- Pt$_3$Ni$_5$Si$_8$ (Pm), neutral missing Ni atom (site 4 of 5), 32-atom simulation cell: PBE average outward displacement of the defect's nearest neighbors -0.063 Å, largest displacement of a host atom 0.251 Å
- Sr$_2$TaTiO$_6$ (Fm$\bar{3}$m): SevenNet-0 (machine-learned potential) Debye temperature from elastic wave velocities 496.6 K
- Ag$_2$PbSnSe$_4$ (I$\bar{4}$): PBEsol a 6.100 Å, lattice parameter c 12.70 Å
- ZnSnSb$_2$ (I$\bar{4}$2d), (110)-oriented surface, 4.5 Å thin film: r2SCAN ionization energy 5.0 eV
- Sn$_5$SeTe$_4$ (R$\bar{3}$m), (11$\bar{2}$0)-oriented surface, 4.4 Å thin film: r2SCAN electron affinity (EA) 3.7 eV
- Ge$_6$Si (C2/m), Ge-site Bi (site 4 of 6), 1 of 36 replaced: PBEsol (remark: doubtful: it includes the strain energy of another functional's geometry) ΔE$_{sub}$ 1.3 eV
- WSSe (Pm): rev-vdW-DF2 calculated bandgap energy 0.9 eV [experiment: WSSe (P3m1): optical gap = 1.89 eV (film, 1 layer, 4 K, reflectance contrast and photoluminescence)]
- baddeleyite-type TiO$_2$ (P2$_1$/c): PET-MAD-S 1.6 (machine-learned potential) cell volume per atom 10 Å^3/atom [experiment: volume = 8.68 Å³/atom (diffraction)]
- Hf$_3$CN$_2$ (P2/m): PBEsol E$_{form}$ -1.7 eV/atom
- In$_2$GaAs$_2$Sb (P3m1), neutral missing In atom (next to 4 As), 24-atom simulation cell: r2SCAN density of electronic states g(E) within roughly 0.4 eV on either side of the Fermi level 0.346 states/eV per atom
- AcN (P6$_3$mc), (10$\bar{1}$0)-oriented surface, 7.3 Å thin film: r2SCAN avg. NN distance r$_{NN}$ 2.385 Å, film thickness t from the outermost nuclear positions 5.013 Å, shortest interatomic contact 2.296 Å
- Ba-122 (BaFe$_2$As$_2$), (101)-oriented surface, 11.4 Å thin film: LDA (remark: doubtful) work function 4.4 eV [experiment: BaFe2As2 (122-type iron arsenide, I4/mmm): work function = 1.8 eV ((001) face, photoemission spectroscopy)]
- chalcopyrite CuGaTe$_2$ (I$\bar{4}$2d), (110)-oriented surface, 6.4 Å thin film: PBEsol electron affinity (EA) 4.7 eV
- BN (P$\bar{6}$m2), 2D sheet, 5-layer: rev-vdW-DF2 electron affinity (EA) 1.6 eV [experiment: BN (cubic, F-43m): electron affinity = -0.3 eV]
- FeTeS (P2$_1$/c), (001)-oriented surface, 8.9 Å thin film: LDA (remark: doubtful: it includes the strain energy of another functional's geometry) specific surface energy 0.7 J m-2
- Co$_2$Pd (Immm), (100)-oriented surface, 5.2 Å thin film: PBEsol magnetic moment per atom 1.4 μ_B/atom
- rock-salt TiC (Fm$\bar{3}$m), (001)-oriented surface, 12.9 Å thin film: PBE specific surface energy 1.7 J m-2 [experiment: TiC (Fm-3m): mean surface energy = 1.19 J/m² (polycrystal)]
- Ti$_2$NbTa$_2$C$_5$ (R3m): PBE a 3.134 Å, lattice parameter c 38.27 Å
- ZnSnPAs (Pmm2), As-site Si, Si doping level: 25%: RPBE (remark: doubtful) total spin magnetic moment of the cell 0.157 Bohr magnetons, maximum spin magnetic moment on a single atom 0.022 Bohr magnetons
- Li2VO2 (C2/m), neutral Li-on-V antisite, 30-atom cell, from the pure elements: PBEsol (remark: doubtful: the cell's symmetry or starting geometry may have kept it from a lower structure) defect formation energy -2.5 eV
- Sn$_2$S$_3$Se (Pm), 2D sheet, 2-layer: LDA calculated lowest direct bandgap 0.948 eV
- La$_2$MgIn$_9$ (P$\bar{3}$m1): r2SCAN density of electronic states g(E) within roughly 0.4 eV on either side of the Fermi level 0.471 states/eV per atom
- RhIrO$_4$ (Cmmm), (100)-oriented surface, 6.4 Å thin film: SevenNet-0 (machine-learned potential) specific surface energy 1.0 J m-2
- Pb$_2$SnSe$_3$ (P$\bar{3}$m1): r2SCAN cell volume per atom 29 Å^3/atom